Calculated properties

- Fe5Co2 (Fmmm), +1.6% biaxial strain in the (001) plane: EAM (force field) volume 11.8 Å³ per atom
- ordered GaTe₀.₂₅Se₀.₅S₀.₂₅ (R3m): DFT (LDA) mean electron mass 0.09 electron masses
- C₃Ge₃Pb₂Si₄ (P3m1): DFT (LDA) energy of formation 0.54 eV per atom
- ordered Cd₀.₅Zn₀.₅S₀.₇₅Se₀.₂₅ (P3m1): r²SCAN+rVV10 volume 22.9 Å³ per atom
- YAlO3 (R32): PBE+D2 computed smallest direct gap 4.311 eV
- B2 YZn (Pm3̄m): DFT-PBEsol volume 21.8 Å³ per atom [experiment: volume = 22.56 Å³/atom (diffraction)]
- 3R-MoS₂, ε_biax = +0.75% in the (0001) plane: HSE06@PBE computed band gap 1.21 eV
- rubidium osmium oxide RbOs₂O₆ (Fd3̄m), ε_biax = +2% in the (001) plane: DFT-PBEsol density of states within about 0.4 eV of the Fermi level 0.611 states/eV per atom, energy relative to the unstrained cell 8.483 meV/atom, mean in-plane stress, positive in tension 4.714 GPa
- vanadium germanide VGe₂ (I4/mmm), at a pressure of 3 GPa: DFT-PBE density of states within about 0.2 eV of the Fermi level 0.439 states/eV per atom, mean Fermi velocity 4.755 10⁵ m/s
- silver chromium sulfide AgCrS₂ (R3m), ε_biax = -4.5% in the (0001) plane: PET-OMat-S (machine-learned potential) volume 17.5 Å³ per atom [experiment: unstrained AgCrS2 (R3m): volume = 18.11 Å³/atom (diffraction)]
- scandium gallium tantalum oxide ScGaTa₂O₈ (Imm2), at a pressure of 10 GPa: rev-vdW-DF2 computed smallest direct gap 2.473 eV
- potassium bismuth telluride KBiTe₂ (R3̄m), +1.6% (0001) biaxial strain, out-of-plane dimension fixed: WC mean electron mass 0.14 electron masses
- ITe, freestanding sheet: PBE+D3 ionization potential 5.06 eV
- Cr₂FeI₄InO₄, freestanding sheet: DFT-PBE (remark: not the ground state; doubtful) work function 5.07 eV
- GaSe, sheet, +1% biaxial strain in its plane: revPBE ionization potential 5.66 eV
- SnO2 (C2/c): HSE06@PBE computed smallest direct gap 2.747 eV [experiment: SnO2 (P42/mnm): band gap = 3.6 eV (n-type)]
- AlAsGa₂Sb₂ (Imm2), ε_biax = -2% in the (001) plane: PBE0@PBE computed smallest direct gap 1.569 eV
- magnesium cobalt telluride MgCoTe₂ (P4̄m2): DFT-PBEsol (remark: not the ground state) density 5.127 g/cm³, mean distance to the nearest neighbour 2.543 Å, lattice constant a 4.333 Å, lattice constant c 5.839 Å, mean distance from the Co site to its 4 nearest neighbours 2.463 Å
- scandium indium gallium oxide ScInGa₂O₆ (R3), ε_biax = +2.4% in the (0001) plane: DFT-PBEsol mean electron mass 0.27 electron masses
- tantalum niobium titanium carbide Ta₂Nb₃TiC₆ (Pm): DFT (LDA) density of states within about 0.4 eV of the Fermi level 0.342 states/eV per atom
- thulium nickel phosphide TmNiP (F4̄3m): DFT-r2SCAN density of states within about 0.2 eV of the Fermi level 2.781 states/eV per atom, mean Fermi velocity 0.379 10⁵ m/s, spin polarisation near the Fermi level -95.88 %, largest spin moment on one atom 1.704 μB
- Al₅GaN₃P₃ (P3m1): DFT-r2SCAN computed band gap 0.00 eV
- lanthanum indium telluride LaInTe₃ (P3m1): r²SCAN+D3(BJ) volume 38.1 Å³ per atom
- aluminum nitride AlN, freestanding sheet: DFT-r2SCAN electron affinity 2.09 eV
- Ti3GeO8 (Cm): SevenNet-0 (machine-learned potential) volume 11.6 Å³ per atom
- rock-salt CV (Fm3̄m): DFT (LDA) lattice constant a 4.088 Å, density 6.119 g/cm³, mean distance to the nearest neighbour 2.044 Å [experiment: a = 4.18 Å (NaCl type), density = 5.77 g/cm³ (face-centred cubic)]
- rhombohedral Ba₂BiO₆Ta, uniaxially strained by -1% along [0001]: optB88-vdW (remark: doubtful) hole mass (harmonic mean over directions) 0.440 m_e
- calcium fluoride CaF₂ (Fm3̄m): DFT-PBE (remark: without LO-TO splitting) top optical phonon 307 cm⁻¹ [experiment: highest zone-centre phonon = 323 cm⁻¹ (fluorite, single crystal, 300 K, Raman spectroscopy)]
- As₂B₅P₂Sb (Imm2): DFT-HSE06 computed smallest direct gap 1.134 eV
- ordered Zr₀.₅Ti₀.₅TaSi (Amm2), at a pressure of 9 GPa: DFT-r2SCAN longest distance from Si to its first shell of neighbours 2.911 Å, change in volume -5.256 %
- Ti4MoN5 (R-3m): PW91 density of states within about 0.2 eV of the Fermi level 0.426 states/eV per atom
- InGaSSe (Pm), +1.5% uniaxial strain along [100], other dimensions held: PBE0@PBE computed band gap 1.97 eV